Simulation summary

We ran r2SCAN on TaCo3 (space group R-3m) and found that its bulk modulus is 254 GPa.

When RbTiCl3 (space group R-3c) is calculated with r²SCAN+U+rVV10, the largest atomic moment is 1.57 μB, the magnetisation is 0.00 T and the lead of parallel spins over the best other order is -4 meV per magnetic atom.

We ran DD-r²SCANH with spin-orbit coupling on Cs2LiPO4 (space group Cmc21) and found that its calculated band gap is 8.51 eV.

When KLi2Be3P3 (potassium lithium beryllium phosphide) (space group P21/m) is calculated with r²SCAN+rVV10, the shear modulus is 31.1 GPa and the Young's modulus is 76.3 GPa.

We ran r2SCAN on ZrMn2FePt4 (space group P4/mmm) and found that its volume is 15.3 Å³/atom.

Experiment gives NaCl (Fm-3m) a volume of 22.43 Å³/atom (diffraction). When B2 sodium chloride is calculated with PBE, the volume is 21.6 Å³/atom.

We ran r²SCAN+rVV10 on KCuAlF6 (potassium copper aluminum fluoride) (space group P-421m) and found that its energy of formation is -3.04 eV/atom.

We ran r2SCAN on SrAc2S4 (strontium actinium sulfide) (space group I-42d) and found that its strongest infrared line is 167 cm⁻¹, its strength of the strongest infrared line is 1292 km/mol per formula unit, its strength per volume of all the infrared lines is 17.64 km/mol per Å³, its share of the strongest infrared line in the strength of all is 40 % and its highest vibration at Γ, without the longitudinal shift is 275 cm⁻¹.

When Li3Co2(PO4)(P2O7) (space group C2) is calculated with r²SCAN+U, the volume is 10.5 Å³/atom.

We ran r2SCAN on YFe4Ge2 (yttrium iron germanide) (space group Pnnm) and found that its calculated band gap is 0.00 eV.

We ran r2SCAN on Zr5MnAl3 (space group P63/mcm) and found that its volume is 19.9 Å³/atom.

When Li2MnF4 (space group I4/mmm) is calculated with PBE, the largest atomic moment is 4.08 μB, the magnetisation is 0.00 T and the lead of parallel spins over the best other order is -59 meV per magnetic atom.

We ran r2SCAN on VZn3Ga3 intermetallic (space group R-3m) and found that its net moment is 0.00 μB/atom.

We ran r2SCAN on HB3O4 (space group I212121) and found that its density is 0.93 g/cm³, its energy above competing phases is 60 meV/atom and its cohesive energy is 6.10 eV/atom.

When RbLaHf2O6 (rubidium lanthanum hafnium oxide) (space group Cmmm) (spin-paired calculation) is calculated with r²SCAN+rVV10, the calculated band gap is 3.58 eV.

We ran HSE06 on CaNH (calcium imide) (space group Pnma) and found that its calculated least direct gap is 3.24 eV.

We ran r²SCAN+rVV10 on Sr2CrNbO6 (strontium chromium niobium oxide) (space group Fm-3m) and found that its magnetisation is 0.00 T.

We ran r2SCAN on La5S8I15 (space group Cm) and found that its energy of formation is -1.25 eV/atom.

We ran r²SCAN+U on CuV2O6 (copper metavanadate) (space group P-1) and found that its density is 3.93 g/cm³ and its energy above competing phases is -12 meV/atom.

We ran r²SCAN+rVV10 on Cu2MgO4 (copper magnesium oxide) (space group I41/a) and found that its density is 5.39 g/cm³, its energy above competing phases is 6 meV/atom and its cohesive energy is 4.40 eV/atom.

When BaSc2F8 (barium scandium fluoride) (space group Fm-3m) (temperature: 300) is calculated with PET-OMAD, anharmonic (SCPH), on a structure that the potential relaxed and DFT didn't, the lowest static frequency in the superlattice at 300 K by SCPH in a learned potential is -33 cm⁻¹, the static frequency of the softest mode that doubles the cell at 300 K by SCPH in a learned potential is -33 cm⁻¹ and the anharmonicity σ at 300 K by SCPH in a learned potential is 0.39.

We ran PBE on Ti3SnV2S4 (titanium tin vanadium sulfide) (space group P-6m2) and found that its density is 5.33 g/cm³, its energy above competing phases is 80 meV/atom, its cohesive energy is 5.23 eV/atom and its states at Fermi level is 0.36 per eV per atom.

When NiNb3S6 (nickel niobium sulfide) (space group P6322) is calculated with PBE, the net moment is 0.00 μB/atom.

When K4GeSe4 (space group P-43m) is calculated with HSEsol, the volume is 31.9 Å³/atom.

We ran HSEsol on K4LiAl5Te10 (potassium lithium aluminum telluride) (space group I-4) and found that its calculated band gap is 2.93 eV.

We ran DD-r²SCANH with spin-orbit coupling on Rb2PbBr2Cl4 (space group I4/mmm) and found that its excess of the least direct gap over the band gap by DD-r2SCANH is 0.00 eV.

In the lab, NaBH4 (Fm-3m) shows a density of 1.07 g/cm³. We ran r2SCAN on NaBH4 (space group P42/nmc) and found that its density is 1.17 g/cm³ and its cohesive energy is 3.15 eV/atom.

In the lab, InN (P63mc) shows a band gap of 0.7 eV (wurtzite, 298 K, approximate). When w-indium nitride is calculated with HSE06, the calculated least direct gap is 0.67 eV.

When CeCoGa intermetallic (space group P-62m) is calculated with PBE, the energy of formation is -0.49 eV/atom.

We ran HSE06 on Ba6Dy3GaO12 (barium dysprosium gallium oxide) (space group P2/c) and found that its density is 7.03 g/cm³ and its energy above competing phases is 45 meV/atom.

We ran r2SCAN on BeB2C2 (space group Pbcm) and found that its energy of formation is -0.12 eV/atom.

We ran r2SCAN on La2Mn2GaGe3 (lanthanum manganese gallium germanide) (space group I-4m2) and found that its volume is 21.1 Å³/atom.